Computed values

Formula	Symmetry	System	Method	Remark	Result	measured
ordered Hf0.75Zr0.25O2	Amm2	-1.6% uniaxial strain along [100]	PET-OMat-S (machine-learned potential)	-	energy difference ΔE with respect to the unstrained lattice 2.160 meV atom⁻¹; longitudinal stress in uniaxial tension (+) or compression (−) -3.748 GPa	-
monoclinic Ga2O3	-	+1% uniaxial strain along [010]	GGA-PBE	-	energy difference ΔE with respect to the unstrained lattice 0.761 meV atom⁻¹; longitudinal stress in uniaxial tension (+) or compression (−) 2.390 GPa	-
Pd	Fm-3m	-	GGA-PBE	-	single-crystal elastic constant C44 65.13 GPa	C44 72 GPa (cubic, single crystal, 298 K, adiabatic)
Sr2HfSnO6	P4/mbm	-	GGA-PBEsol	-	mass per unit volume 7.050 g/cm3; average nearest-neighbor distance ⟨dNN⟩ 2.163 Å; lattice parameter along the a axis 5.709 Å; unit-cell parameter c 8.217 Å	-
Mn3Ni3Ge2	Amm2	-	GGA-PBE	-	mass per unit volume 8.434 g/cm3; average nearest-neighbor distance ⟨dNN⟩ 2.509 Å; lattice parameter along the a axis 4.119 Å; lattice constant b 5.165 Å; unit-cell parameter c 8.999 Å; mean Ni-site bond distance (CN = 12) 2.567 Å	-
ordered Ga0.5Al0.5N	P3m1	+0.8% biaxial strain in the (0001) plane	LDA	-	calculated VBM–CBM gap 3.04 eV	-
Fe2CoPd	P4/mmm	-	PET-OMat-S (machine-learned potential)	-	single-crystal elastic constant C44 106.7 GPa; VRH Poisson's ratio 0.331; longitudinal sound velocity vl (polycrystalline) 4.939 km s⁻¹; polycrystalline shear wave velocity 2.482 km s⁻¹; Debye characteristic temperature from elastic data 355.3 K	-
Cu4AuAgSn4	Pm	-	SevenNet-l3i5 (machine-learned potential)	-	volume 19.1 Å^3/atom	-
fcc Ni	-	-0.75% biaxial strain in the (001) plane	GGA-PBE	-	density of states N(E) averaged over approximately EF ± 0.2 eV 1.683 states/eV per atom; average Fermi velocity 2.801 10⁵ m/s; spin polarization near EF -79.89 %; largest atomic spin magnetic moment 0.666 μ_B; energy difference ΔE with respect to the unstrained lattice 1.139 meV atom⁻¹; mean biaxial stress (tension positive) -2.047 GPa	unstrained Ni (Fm-3m): ordered moment 0.6 μB (for Ni, reduced to saturation at 0 K)
ordered Sn0.5Ge0.5S0.5Se0.5	Pm	-	rev-vdW-DF2	-	lattice parameter along the a axis 4.429 Å; lattice constant b 3.939 Å; unit-cell parameter c 11.04 Å; mass per unit volume 5.215 g/cm3; average nearest-neighbor distance ⟨dNN⟩ 2.601 Å; ∠(a, c) of the conventional cell 90.35 deg	-
Sr3CoIrO6	C2/c	-	r²SCAN	-	largest atomic spin magnetic moment 2.710 μ_B	Sr3CoIrO6 (R-3c): ordered moment 3.6 μB (for Co, 4 K, neutron powder diffraction)
cubic BaTiO3	Pm-3m	-	r²SCAN	doubtful	hole effective mass (harmonic mean over directions) 1.188 m_0	-
PtCo3Si4	Pm	-	GGA-PBE	-	mass per unit volume 7.957 g/cm3; average nearest-neighbor distance ⟨dNN⟩ 2.297 Å; lattice parameter along the a axis 5.265 Å; lattice constant b 3.206 Å; unit-cell parameter c 5.987 Å; ∠(a, c) of the conventional cell 90.52 deg	-
CuZn3O4	C2/m	-0.5% biaxial strain in the (001) plane	HSE	-	net spin moment 0.12 μB/atom	-
RbI3	I4/mmm	-	MACE-MPA-0 (machine-learned potential)	-	volume 45.5 Å^3/atom	-
PbSi5N8	R-3m	-	PET-OMat-S (machine-learned potential)	-	single-crystal elastic constant C44 177.1 GPa	-